DFT results

AcMgSi in P4/nmm by r2SCAN → volume 26.4 Å³/atom
ordered Ta0.8Nb0.2C in P63/mmc, no. 194 by r2SCAN → volume 11.1 Å³/atom
Na3ScBr6 in R3, no. 146 by r²SCAN+rVV10 → volume 28.3 Å³/atom; vs experimental value: Na3ScBr6 (P-31c): volume 29.78 Å³/atom (diffraction)
Ti3Rh2In3 in P-62m, no. 189 by r²SCAN+rVV10 → volume 17.4 Å³/atom
sodalite-type Ca4Al6O12Te by r2SCAN → volume 16.7 Å³/atom
RePt3B in P-3m1, no. 164 by PBEsol → volume 13.2 Å³/atom
Rb2SnOF4 in P4/mmm, no. 123 by r²SCAN+rVV10 → volume 19.1 Å³/atom
reidite (ZrSiO4) by r2SCAN → volume 9.8 Å³/atom; vs experimental value: volume 10.09 Å³/atom (diffraction)
TlAlS2 in I4/mcm by r2SCAN → volume 23.9 Å³/atom
Ce(NH2)N in P21/m by r²SCAN+rVV10 → volume 10.0 Å³/atom
IrSnSb in P2/m, no. 10 by r2SCAN → volume 22.9 Å³/atom
pyrite-type MgO2 by r2SCAN → volume 9.4 Å³/atom